Simulation summary

Task: estimate the PBEsol result for AgSbSe [Pnma, no. 62].
Answer: formation enthalpy -0.04 eV atom⁻¹

Q: What does r2SCAN give for BiLaRbKSe₄ [P2/m, no. 10]?
A: The formation enthalpy is -1.50 eV atom⁻¹.

Task: estimate the r2SCAN-L result for IrMo [P4/mmm, no. 123].
Answer: formation enthalpy -0.29 eV atom⁻¹

Q: What does PBEsol give for SnGe₇ [I-42m, no. 121]?
A: The formation enthalpy is 0.16 eV atom⁻¹.

Task: estimate the PBEsol result for B3Sb2P [Cmc21].
Answer: formation enthalpy 0.13 eV atom⁻¹

Q: What does LDA give for Mn₄PtCo₃ [Im-3m, no. 229]?
A: The formation enthalpy is 0.16 eV atom⁻¹.

Q: What does vdW-DF2 give for SnCuAgTi [F-43m, no. 216]?
A: The formation enthalpy is 0.20 eV atom⁻¹.

Q: What does SevenNet-l3i5+D3(BJ) (machine-learned potential) give for RbLiMg3O4 [Cm]?
A: The formation enthalpy is -2.33 eV atom⁻¹.

Q: What does r2SCAN+SOC give for BiSn₃Cd₂Au₄Sb₂ [I-42m, no. 121]?
A: The formation enthalpy is -0.06 eV atom⁻¹.

Task: estimate the HSE06 result for Ga4AlP2Sb3 [R3m] (remark: doubtful: it includes the strain energy of another functional's geometry).
Answer: formation enthalpy -0.31 eV atom⁻¹

Q: What does mBEEF give for SrNbO3 [P4/mbm] (remark: doubtful: it includes the strain energy of another functional's geometry)?
A: The formation enthalpy is -3.08 eV atom⁻¹.

Task: estimate the HSE06 result for Ti₂W₅Ta [I4/mmm, no. 139].
Answer: formation enthalpy 0.04 eV atom⁻¹

Task: estimate the MS-B86bl result for BaCdF4 [Cmcm] (remark: doubtful: it includes the strain energy of another functional's geometry).
Answer: formation enthalpy -2.83 eV atom⁻¹

Q: What does LDA give for VFeP [P63/mmc]?
A: The formation enthalpy is -0.65 eV atom⁻¹.

Task: estimate the LAK result for SnZn₂AuLa [I4mm, no. 107] (remark: doubtful: it includes the strain energy of another functional's geometry).
Answer: formation enthalpy -0.52 eV atom⁻¹

Q: What does PET-OMat-S+D3(BJ) (machine-learned potential) give for Ba₂NCl [R-3m, no. 166]?
A: The formation enthalpy is -1.53 eV atom⁻¹.

Q: What does r2SCAN give for YAu2In2 [I4/mmm]?
A: The formation enthalpy is -0.59 eV atom⁻¹.

Task: estimate the r2SCAN result for L12 Pd₃Ti [Pm-3m, no. 221].
Answer: formation enthalpy -0.66 eV atom⁻¹
In experiments on Pd3Ti (P63/mmc), the formation enthalpy is -260 kJ/mol.

Task: estimate the PET-MAD-S 1.6 (machine-learned potential) result for In₅AgS₈ [P-42m, no. 111].
Answer: formation enthalpy -0.71 eV atom⁻¹

Task: estimate the PBEsol result for NiBa₃O₄ [R-3c, no. 167].
Answer: formation enthalpy -2.19 eV atom⁻¹

Q: What does HSE06 give for Ga5P3Se3 [Pmm2]?
A: The formation enthalpy is -0.60 eV atom⁻¹.

Task: estimate the r2SCAN result for AgBa₂N [R3m, no. 160].
Answer: formation enthalpy -0.42 eV atom⁻¹

Task: estimate the PBEsol result for Sn₂VS₅Se [P3m1, no. 156] (remark: doubtful: it includes the strain energy of another functional's geometry).
Answer: formation enthalpy -0.48 eV atom⁻¹

Q: What does BEEF-vdW give for Cd₂MgAsClI₂ [Pm, no. 6]?
A: The formation enthalpy is -0.83 eV atom⁻¹.

Task: estimate the PBEsol result for NbLu₂LiO₆ [R3, no. 146].
Answer: formation enthalpy -3.09 eV atom⁻¹

Task: estimate the PBEsol result for CuNbSe₂ [P6₃mc, no. 186].
Answer: formation enthalpy -0.63 eV atom⁻¹

Task: estimate the r2SCAN result for scheelite-type ZrGeO₄.
Answer: formation enthalpy -2.80 eV atom⁻¹

Q: What does HSE06 give for Ba₄AsBiO [I4mm, no. 107] (remark: doubtful: it includes the strain energy of another functional's geometry)?
A: The formation enthalpy is -1.64 eV atom⁻¹.

Q: What does PBEsol give for LuHfB₄ [Pmmm, no. 47]?
A: The formation enthalpy is -0.93 eV atom⁻¹.

Task: estimate the PET-OMAD-S (machine-learned potential) result for D019 Zr₃Al.
Answer: formation enthalpy -0.29 eV atom⁻¹

Task: estimate the TM result for Au₂Si [Fm-3m, no. 225].
Answer: formation enthalpy 0.05 eV atom⁻¹

Task: estimate the PET-MAD-S 1.6+D3(BJ) (machine-learned potential) result for CuCs₂Fr₂Br₃ [Cmmm, no. 65].
Answer: formation enthalpy -1.43 eV atom⁻¹